Computed values

According to SCAN, Ba2HfZrO6 (space group P4/mmm) (under biaxial strain of -0.8% in the (110) plane) has a volume of 14.4 Å³ per atom.
According to PET-OMAD-S (machine-learned potential), CdZnSSe (space group R3m) has a volume of 23.5 Å³ per atom.
At the rigid-ion Morse (force field) level, ordered Sn0.5Si0.5O2 (space group R-3m) (at 4 gigapascals) shows a volume of 21.7 Å³ per atom.
According to DFT (r2SCAN), Ga6P2AsSb3 (space group Pmm2) has a volume of 24.8 Å³ per atom.
According to GFN1-xTB (tight binding), ScSn3Si4 (space group Pm-3m) (under biaxial strain of +1.5% in the (001) plane) has a volume of 18.5 Å³ per atom.
According to DFT (PBEsol), SrSi (space group Pnma) has a volume of 26.6 Å³ per atom. In experiments on SrSi (Cmcm), the volume is 27.64 Å³/atom (diffraction).
According to DFT (LDA), β-FeTe (remark: doubtful: the cells may be in different spin or electronic states, so their differences needn't come from the stated change) has a volume of 20.0 Å³ per atom. In the lab, FeTe (P63/mmc) shows a volume of 17.67 Å³/atom (diffraction).
At the MACE-MPA-0+D3(BJ) (machine-learned potential) level, Cs2HgF4 (space group I4/mmm) (under biaxial strain of -3% in the (001) plane) shows a volume of 22.1 Å³ per atom.
According to PBE+D3(BJ), Mo2ReS6 (space group P3m1) (+1.5% biaxial strain in the (0001) plane) has a volume of 17.5 Å³ per atom.
According to DFT (r2SCAN), α-WB (space group I41/amd) (under uniaxial strain of -3% in the [110] direction) has a volume of 10.2 Å³ per atom. Experimentally, unstrained WB (I41/amd) has a volume of 10.27 Å³/atom (diffraction).
According to DFT (PBEsol), KLaTi2O6 (space group Amm2) (at 8 gigapascals) has a volume of 11.3 Å³ per atom.
At the PET-MAD-S 1.6 (machine-learned potential) level, ZnSe (space group Fm-3m) shows a volume of 18.8 Å³ per atom. Measurements on ZnSe (F-43m) find a volume of 22.55 Å³/atom (diffraction).
According to PET-OMat-S+D3(BJ) (machine-learned potential), In2AlSbAs2 (space group P3m1) (under biaxial strain of +1.6% in the (0001) plane) has a volume of 29.1 Å³ per atom.
According to DFT (LDA), CdSiP2 (space group P3m1) has a volume of 20.9 Å³ per atom.
According to DFT (PBEsol), InNbS4 (space group R-3m) (at 5 gigapascals) has a volume of 18.7 Å³ per atom.
At the MACE-MPA-0 (machine-learned potential) level, As (space group Pm-3m) shows a volume of 20.2 Å³ per atom. Experimentally, As (R-3m) has a volume of 21.52 Å³/atom (299 K, diffraction).
According to DFT (PBE), Na2LiScCl6 (space group Fm-3m) has a volume of 24.8 Å³ per atom.
At the PET-OMat-S (machine-learned potential) level, NbAs (space group Fm-3m) shows a volume of 18.5 Å³ per atom. Experimentally, NbAs (I41md) has a volume of 17.39 Å³/atom (diffraction).
At the MACE-MPA-0 (machine-learned potential) level, V5P4Br4 (space group Cm) shows a volume of 19.9 Å³ per atom.
At the PBE+D3(BJ) level, AgSe3 (space group P4/mmm) shows a volume of 21.5 Å³ per atom.
According to PET-MAD-S 1.6 (machine-learned potential), Pb2SnTiO6 (space group P4/mmm) (at 9 gigapascals) has a volume of 12.3 Å³ per atom.
At the MACE-MPA-0 (machine-learned potential) level, Mg3PAs (space group Cmme) shows a volume of 22.9 Å³ per atom.
At the rVV10 level, YCl (space group P-3m1) shows a volume of 27.8 Å³ per atom.
According to DFT (PBE), Cr2NiCAs (space group Amm2) has a volume of 11.3 Å³ per atom.